Simulation summary

gahnite (zinc aluminate), biaxially strained by -0.8% in the (001) plane by GGA-PBE → cell volume per atom 9.7 Å^3/atom; vs experiment: unstrained ZnAl2O4 (Fd-3m): volume = 9.46 Å³/atom (diffraction)
monoclinic NbTa3O10 (#6) by GGA-PBE → calculated energy gap 1.89 eV
stannite HgCu2GeS4, biaxially strained by +0.75% in the (001) plane by GGA-PBEsol → energy relative to the unstrained structure 0.545 meV per atom, average in-plane stress (tensile positive) 0.606 GPa
tetragonal SnRuSr2O6 (#87), biaxially strained by -0.8% in the (001) plane by GGA-PBEsol → density of states N(E) averaged over approximately EF ± 0.2 eV 0.504 states/eV per atom, spin polarisation of the electronic states near the Fermi level -99.56 %, maximum atom-resolved spin moment 1.373 Bohr magnetons, energy relative to the unstrained structure 1.640 meV per atom, average in-plane stress (tensile positive) -2.284 GPa
dhcp Al (P63/mmc) by PW91 (remark: doubtful: it includes the strain energy of another functional's geometry) → structural energy difference ΔE relative to the fcc phase 13.64 meV per atom
wolframite-type scandium tantalate (#13) by HSEsol → calculated energy gap 5.69 eV
trigonal MoWCr2N4 (#156), biaxially strained by -3.6% in the (0001) plane by GGA-PBEsol (remark: doubtful) → density of states N(E) averaged over approximately EF ± 0.4 eV 0.536 states/eV per atom, energy relative to the unstrained structure 59.21 meV per atom, average in-plane stress (tensile positive) -31.02 GPa
monoclinic MoBiCrSb3 (#6), -1.2% strain applied along the [100] axis by GGA-PBEsol → longest Mo–X distance (X = first-shell neighbor) 2.814 Å, ⟨ε⊥⟩ 0.426 %
anatase-type ZrO2 (I41/amd), on the lattice of SnO2 by GGA-PBEsol → calculated lowest direct band-gap energy E_dir 4.036 eV; vs experiment: unstrained ZrO2 (monoclinic, P21/c): smallest direct gap = 5.3 eV (electron energy loss spectroscopy)
ZrW3TiC5 (R3m), +1.2% biaxial strain in the (0001) plane by SevenNet-0 (machine-learned potential) → cell volume per atom 11.0 Å^3/atom
InGaAl2O6 (R3), +0.8% biaxial strain in the (0001) plane by GGA-PBE → cell volume per atom 10.2 Å^3/atom
tetragonal ZnLaPO (#129), biaxially strained by +0.5% in the (100) plane by r²SCAN → directional harmonic mean hole mass ⟨1/mh*⟩⁻¹ 0.439 mₑ, energy relative to the unstrained structure 0.445 meV per atom, average in-plane stress (tensile positive) 0.845 GPa